Na2YBiTeSe3 (Pm) by r²SCAN -> V/N 28 Å3/atom
ZnPb2Sn2Te5 (zinc lead tin telluride) (Imm2, no. 44) by SevenNet-l3i5 (machine-learned potential) -> V/N 32 Å3/atom
Sr2CuIrIn4 (Amm2) by GGA-PBEsol -> V/N 23 Å3/atom
CsSbCl6 (R-3), -2.4% biaxial strain in the (0001) plane by r²SCAN -> V/N 30 Å3/atom
Mg3CdS4 (magnesium cadmium sulfide) (Cmmm, no. 65) by GGA-PBEsol -> V/N 18 Å3/atom
Mg2Ge2PBiAs2 (C2, no. 5) by GGA-PBEsol -> V/N 26 Å3/atom
TaNb3Au (Cm) by GGA-PBEsol -> V/N 17 Å3/atom
intermetallic Fe8CoNi3 (C2/m, no. 12) by HSE -> V/N 12 Å3/atom
IrSnTe4 (iridium tin telluride) (P-1, no. 2) by r²SCAN -> V/N 29 Å3/atom
GaAl5As6 (gallium aluminum arsenide) (P3m1, no. 156) by r²SCAN -> V/N 23 Å3/atom
rhombohedral Bi (R-3m), +3% uniaxial strain along [1-100] by HSE -> V/N 36 Å3/atom; vs measured: unstrained Bi (R-3m): volume = 34.99 Å³/atom (4 K, diffraction)
Ti8PbGe3 (titanium lead germanide) (Imm2, no. 44), under an applied pressure of 5 GPa by r2SCAN+SOC -> V/N 16 Å3/atom